[PBEsol] Hf2ZrCN2 in P3m1, #156, point defect Cl(C), 1 in 4: cell length a = 3.255 Å, length of lattice vector c = 7.948 Å, ⟨dNN⟩ (dopant site, 6-fold coordination) = 2.479 Å, per-atom volume change ΔV/V0 = 2.879 %
[PBE] MoPt2-type VPt2: cell length a = 2.741 Å, lattice parameter b = 3.822 Å, length of lattice vector c = 8.416 Å, D_calc = 16.61 g/cm³, mean nearest-neighbor separation = 2.704 Å, shortest interatomic distance = 2.700 Å; vs observed: a = 2.73, b = 3.8, c = 8.323 Å (diffraction, on the paper's own axes)
[PBE+D3(BJ)] HfSnS2Se2 in P2/m, #10: cell length a = 5.918 Å, lattice parameter b = 3.699 Å, length of lattice vector c = 6.468 Å
[PBEsol] Au2Ag, (0001)-oriented slab, about 14 Å thick ({111} on the underlying cubic axes): cell length a = 2.864 Å, mean nearest-neighbor separation = 2.862 Å, distance between the outermost atomic planes = 11.79 Å
[PBEsol] ordered Ta0.6Nb0.4C in C2/m, #12: cell length a = 10.43 Å, lattice parameter b = 3.141 Å, length of lattice vector c = 7.702 Å
[PBEsol] wurtzite AlN in P63mc: cell length a = 3.114 Å, length of lattice vector c = 4.983 Å, D_calc = 3.253 g/cm³, mean nearest-neighbor separation = 1.891 Å, average bond length from Al to its 4 closest atoms = 1.894 Å; vs observed: a = 3.112 Å (wurtzite), density = 3.2 g/cm³ (wurtzite, technical-grade ceramic, approximate guide value)
[PBE+D3(BJ)] HfTaPtSe6 in Cm, #8: cell length a = 18.44 Å, lattice parameter b = 3.635 Å, length of lattice vector c = 5.985 Å, D_calc = 8.515 g/cm³, mean nearest-neighbor separation = 2.550 Å, β angle of the conventional unit cell = 90.15 deg
[PBEsol] hawleyite (CdS), point defect Mg(Cd), 1 in 16: cell length a = 5.821 Å, ⟨dNN⟩ (dopant site, 4-fold coordination) = 2.451 Å, per-atom volume change ΔV/V0 = -0.608 %